First-principles data

- tetragonal TiSnS$_4$ [I$\bar{4}$, no. 82]: r2SCAN+rVV10 hole effective mass m$_h$* harmonically averaged over directions 0.928 m_e
- monoclinic Cd$_6$SeS$_3$Te$_2$ [C2, no. 5], under +1.2% shear between [100] and [010]: GGA-PBEsol elastic strain energy 0.267 meV/atom, shear component of the stress tensor 0.253 GPa
- Ta2CoAl3 [R-3m]: HSE density of states within about 0.2 eV of the Fermi energy 0.508 states/eV per atom, G$_H$ 110.7 GPa, Young's modulus E in the Hill approximation 277.7 GPa, stiffness matrix element C11 315.7 GPa, stiffness matrix element C12 124.3 GPa, stiffness matrix element C13 112.0 GPa
- Cu2ZnSiO4 [C2/m]: DFT-LDA volume per atom 10.1 Å3/atom
- GeTe [Cmc21], on the lattice of SiTe: r2SCAN+rVV10 average nearest-neighbour interatomic distance 2.524 angstrom, avg. NN distance at the Ge site (4 neighbors) 2.524 angstrom
- Heusler TaCo$_2$Al, biaxially strained by -2.25% in the (001) plane: optB88-vdW density of states within about 0.2 eV of the Fermi energy 0.724 states/eV per atom, average Fermi velocity 2.481 10⁵ m/s, DOS spin polarization near E$_F$ 8.05 %, largest atomic spin magnetic moment 0.719 μ_B, elastic strain energy 10.19 meV/atom, average in-plane normal stress (+ tensile, − compressive) -3.807 GPa [measured: unstrained TaCo2Al (Fm-3m): ordered moment = 0.75 μB (for Co)]
- trigonal ordered GaTe$_{0.125}$Se$_{0.875}$ [P3m1, no. 156], under uniaxial strain of +0.75% in the [11$\bar{2}$0] direction: GLLB-SC calculated energy band gap 1.12 eV
- trigonal TlNaAg$_2$Se$_2$ [P$\bar{3}$m1, no. 164]: GGA-PBEsol volume per atom 23.4 Å3/atom
- cubic TaCu$_3$ [Pm$\bar{3}$m, no. 221]: SevenNet-l3i5 (machine-learned potential) lowest Γ-point phonon frequency excluding acoustic modes (imaginary reported as negative) 99.66 cm-1
- tetragonal Sc$_2$N [I4$_1$/amd, no. 141]: GGA-PBEsol stiffness matrix element C33 166.3 GPa, stiffness matrix element C44 88.93 GPa, Poisson's ratio (Voigt–Reuss–Hill average) 0.227, polycrystalline longitudinal sound velocity 7.793 km/s, speed of sound (shear waves, polycrystal) 4.629 km/s, Debye characteristic temperature from elastic data 611.7 K
- rhombohedral Ni$_3$PtAu$_4$ [R$\bar{3}$m, no. 166]: MACE-MPA-0 (machine-learned potential) bulk modulus B 162 GPa
- CaCo2Si2 [I4/mmm], +3% uniaxial strain along [110]: r2SCAN+rVV10 volume per atom 14.9 Å3/atom
- cubic Sr$_6$ZrO$_8$ [Fm$\bar{3}$m, no. 225], under uniaxial strain of +3% in the [111] direction: vdW-DF3-opt2 elastic strain energy 6.590 meV/atom, uniaxial stress (tension positive) 4.222 GPa
- tetragonal CuO [P4$_2$/mmc, no. 131]: DFT-LDA density of states within about 0.2 eV of the Fermi energy 0.561 states/eV per atom, average Fermi velocity 2.955 10⁵ m/s
- tetragonal BaPtZn$_2$Sn [I4mm, no. 107]: GGA-PBEsol stiffness matrix element C33 98.33 GPa, stiffness matrix element C44 23.66 GPa, intraband plasma frequency ω$_p$ (isotropic average) 4.145 eV, ab-plane unscreened plasma frequency 4.123 eV, ħω_p,c 4.188 eV, orientationally averaged ρλ figure of merit 18.60 10⁻¹⁶ Ω m²
- tetragonal SrAlSi [P4/nmm, no. 129], constrained to the CaAlSi lattice: rSCAN density of states within about 0.2 eV of the Fermi energy 0.660 states/eV per atom